crystal; symmetry; case; theory; remark; result; experimental value
half-Heusler ZrNiSn; F-43m; -; RPBE; -; volume 19.8 Å³/atom; volume 18.91 Å³/atom (diffraction)
Na₂MnGe₂Se₆; I4/mcm, No. 140; -; RPBE; in its own antiferromagnetic order; net spin moment 0.00 μ_B/atom; -
CsBa₂SnS₄Cl; P2₁/c, No. 14; -; DFT (LDA); -; volume 28.8 Å³/atom; volume 30.44 Å³/atom (153 K, diffraction)
Ca₂CuO₃; Immm, No. 71; -; r²SCAN+U; in its own antiferromagnetic order; net spin moment 0.00 μ_B/atom; -
ZrSiS; P4/nmm, No. 129; -; DFT-PBE; -; volume 17.1 Å³/atom; volume 16.95 Å³/atom (diffraction)
NaYTe4O10; P42/nbc; -; DFT-PBE; -; volume 17.7 Å³/atom; volume 16.82 Å³/atom (298 K, diffraction)
Rh₂S₃; Pbcn, No. 60; -; revPBE; -; E_form -0.40 eV atom⁻¹; formation enthalpy -262.47 kJ/mol (298 K)
Fe2(SeO3)3; P63/m; -; r²SCAN+U; -; volume 14.4 Å³/atom; volume 14.04 Å³/atom (293 K, diffraction)
AlCl₃; C2/m, No. 12; -; revPBE; it relaxed far from the starting structure; E_form -1.46 eV atom⁻¹; formation enthalpy -704.2 kJ/mol (298.15 K)
Sc5Si3; P63/mcm; -; MS2; -; volume 19.5 Å³/atom; -
CsSmGeSe₄; P2₁2₁2₁, No. 19; -; r²SCAN+D3; -; volume 31.1 Å³/atom; volume 31.04 Å³/atom (298 K, diffraction)
CoSb₃; Im-3, No. 204; -; PET-OMat, Reuss's bound at 300 K, on a structure that the potential relaxed and DFT didn't; -; incompressibility 79 GPa; bulk modulus 90 GPa (skutterudite, 298 K, 99% dense)
D88 Ti₅Si₃; -; -; DFT-PBEsol; -; "lattice parameter a 7.406 Å; unit cell dimension c 5.067 Å"; a = 7.47, c = 5.16 Å (D8_8, Mn5Si3 type)
α-BaZn₂As₂; -; -; revPBE; -; volume 24.4 Å³/atom; volume 23.19 Å³/atom (diffraction)
K₄Nb₆O₁₇; Pna2₁, No. 33; -; BLYP; -; maximum Gamma-point phonon wavenumber with the LO-TO correction 884 cm-1; -
BaSn₂S₅; Pccn, No. 56; -; DFT (LDA); -; E_form -0.90 eV atom⁻¹; -
trigonal Se; -; -; PBE0; -; theoretical minimum direct energy gap 3.36 eV; smallest direct gap 1.95 eV (at an unstated temperature)
cubic Laves phase GdIr₂; -; -; r²SCAN+D4; -; spin magnetic moment of Gd 7.11 Bohr magnetons; -
CrB; Cmcm, No. 63; -; RPBE; -; E_form -0.50 eV atom⁻¹; formation enthalpy -75.4 kJ/mol (orthorhombic)
β-NaFeO2-type LiGaS₂; -; r²SCAN-relaxed geometry; PBE0; -; theoretical minimum direct energy gap 4.94 eV; band gap 4.15 eV
Na₂SO₃; P-3, No. 147; -; DFT (LDA); -; theoretical energy band gap 4.82 eV; -
spinel CdSc₂S₄; -; -; optB88-vdW; -; volume 22.4 Å³/atom; -
cubic GaV₄S₈; -; -; DFT (LDA); -; E_form -1.05 eV atom⁻¹; -
rocksalt ThC; -; -; optB86b-vdW; -; E_form -0.37 eV atom⁻¹; formation enthalpy -29.6 kcal/mol, or -0.642 eV/atom (298.15 K, combustion calorimetry)